First-principles data

tetragonal SrTiO3 in I4/mcm
functional: DFT (PBEsol)
cell volume per atom: 11.8 Å³ per atom
expt.: volume 11.84 Å³/atom (diffraction)

InNbRu2 in Fm-3m
functional: DFT (r2SCAN)
cell volume per atom: 15.9 Å³ per atom

ZrTiSi2 in Amm2
functional: hybrid DFT (HSE06)
cell volume per atom: 16.1 Å³ per atom

ordered Ta0.75Nb0.25VAl in Pmm2
functional: DFT (r2SCAN)
cell volume per atom: 15.4 Å³ per atom

O7Sb2Te2 in C2/m
functional: MACE-MPA-0 (machine-learned potential)
cell volume per atom: 17.1 Å³ per atom

Zn6S5Se in Pmm2
functional: hybrid DFT (HSE06)
cell volume per atom: 20.5 Å³ per atom

cubic perovskite SrFeO3 in Pm-3m
functional: DFT (PBEsol)
cell volume per atom: 10.8 Å³ per atom

Al3NPSb in P3m1
functional: DFT-LDA
cell volume per atom: 18.6 Å³ per atom

CdS3Zn2 in Cc, at p = 2 GPa
functional: PET-OMat-S (machine-learned potential)
cell volume per atom: 21.4 Å³ per atom

LaLuO6Y2 in P3m1
functional: TM
cell volume per atom: 14.0 Å³ per atom

ZrNbGe2O8 in Immm, at 5 GPa
functional: r²SCAN+SOC
cell volume per atom: 10.6 Å³ per atom

PbCdSn2Te3Se in Pmmm
functional: hybrid DFT (HSE06)
cell volume per atom: 30.5 Å³ per atom

CaCu2In in Pmma
functional: hybrid DFT (HSE06)
cell volume per atom: 19.8 Å³ per atom

AuCa2Sb in Fm-3m
functional: rSCAN
cell volume per atom: 26.3 Å³ per atom

Ag3BaLa2 in P4/mmm
functional: hybrid DFT (HSE06)
cell volume per atom: 30.3 Å³ per atom

CdGa4Bi4Se in R3m
functional: PET-OMat-S+D3(BJ) (machine-learned potential)
cell volume per atom: 31.7 Å³ per atom